DFT results

At the PBEsol level, PdNi3GeSi3 in Pm (-2.25% biaxial strain in the (100) plane) shows an electronic DOS in a window of about ±0.2 eV centered on the Fermi energy of 0.273 states/eV per atom, a ΔE vs. the undeformed cell of 10.40 meV atom⁻¹ and an average in-plane normal stress (+ tensile, − compressive) of -5.048 GPa.

At the LDA level, a sheet of SnSb2Se2Te2 (+0.8% uniaxial strain along a shortest lattice vector) (remark: doubtful) shows a CBM depth below vacuum of 4.71 eV.

At the WC level, TlAlH4 in C2/c (remark: doubtful: it includes the strain energy of another functional's geometry) shows a relative energy E_rel (reference: I4/mcm structure) of -21.50 meV atom⁻¹.

According to PBEsol, ordered NbAs0.5P0.5 in P1 has an enthalpy of formation of -0.92 eV per atom.

According to LAK, MgLa2O4 in I4/mmm (+0.8% biaxial strain in the (001) plane) has an electron effective mass of 0.57 m_e.

According to AM05, TiVSi4 in F222 (-2% biaxial strain in the (100) plane) has an electronic DOS in a window of about ±0.2 eV centered on the Fermi energy of 0.295 states/eV per atom.

At the PBEsol level, NaAu2N in P4/mmm shows a cell volume per atom of 20.9 Å^3/atom.

At the MACE-MPA-0 (machine-learned potential) level, CuInGaO4 in Imma shows a bulk modulus of 122 GPa.

At the PBE level, La2ScFeO6 in P-6m2 (remark: not the ground state) shows a theoretical density of 5.313 g/cm^3, an avg. NN distance rNN of 2.083 angstrom, a unit cell dimension a of 3.815 angstrom, a lattice constant c of 11.77 angstrom and a mean distance between the iron site and the 2 closest atoms of 1.839 angstrom.

According to PET-MAD-S 1.6 (machine-learned potential), TiNb5W2C4 in Pm (-0.8% uniaxial strain along [001]) has a cell volume per atom of 13.4 Å^3/atom.

At the PBE+U+D3(BJ)-ATM level, alpha-V2O5 in Pmmn shows a softest optical mode frequency at q = 0 (negative if unstable) of 65.65 cm-1, an average high-frequency dielectric constant of 5.027 and a directionally averaged long-wavelength refractive index of 2.242. When it is measured, the electronic permittivity is 4 and the refractive index is 2.42.

According to optB86b-vdW, β-Ti has a cell volume per atom of 16.7 Å^3/atom. When it is measured, the volume is 17.68 Å³/atom (298 K, diffraction).

According to MACE-MPA-0 (machine-learned potential), ZrVN2 in P4/mmm (remark: not the ground state) has an elastic modulus C44 of 82.00 GPa, a Poisson's ratio (Hill) of 0.309, a polycrystalline longitudinal sound velocity of 7.447 km s⁻¹, a speed of sound (shear waves, polycrystal) of 3.916 km s⁻¹ and an elastic-constant Debye temperature TD of 590.6 K.

At the PBEsol level, NbZrTi2Si8 in Amm2 shows an electronic DOS in a window of about ±0.4 eV centered on the Fermi energy of 0.340 states/eV per atom.

At the CHGNet 0.3.0 (machine-learned potential) level, BaFe2HfO6 in P4/mmm (remark: without LO-TO splitting) shows a maximum zone-center phonon frequency (no LO-TO splitting) of 650 cm-1.

At the PBEsol level, a sheet of MoSSe shows an average two-dimensional elastic modulus E2D of 120.9 N/m.

According to HSE06, Hf3GeO8 in Cmmm has a theoretical energy gap of 2.85 eV.

According to r2SCAN, CoAg2 in Fm-3m has an electronic DOS in a window of about ±0.2 eV centered on the Fermi energy of 0.314 states/eV per atom, an average band velocity magnitude at EF of 9.550 10⁵ m/s, a degree of spin polarisation around EF of -18.05 % and a highest spin magnetic moment among all atomic sites of 2.019 μ_B.

According to PBEsol, Cu2In2SnSb in P-4m2 (+3% biaxial strain in the (001) plane) has a strain component in the direction normal to (001) of -2.123 %.

At the PBEsol level, Ga2BAl3N6 in P31m (+2% biaxial strain in the (0001) plane, other dimensions held) shows a theoretical energy gap of 2.96 eV.

At the LDA level, MgScTe2I in I-4m2 shows an electron effective mass of 0.46 m_e.

At the PBEsol level, YAlSi2O7 in C2 shows a theoretical density of 3.919 g/cm^3, an avg. NN distance rNN of 1.705 angstrom, a unit cell dimension a of 6.510 angstrom, a length of lattice vector b of 8.230 angstrom, a lattice constant c of 4.564 angstrom and a ∠(a, c) of the conventional cell of 100.2 degrees.

At the vdW-DF level, K3Ta2NbO9 in P4/mmm (remark: doubtful) shows a harmonic average of the effective mass of holes over crystal directions of 1.523 m_e.

At the PET-MAD-S 1.6+D3(BJ) (machine-learned potential) level, WMo3S7Se in P3m1 shows a cell volume per atom of 18.1 Å^3/atom.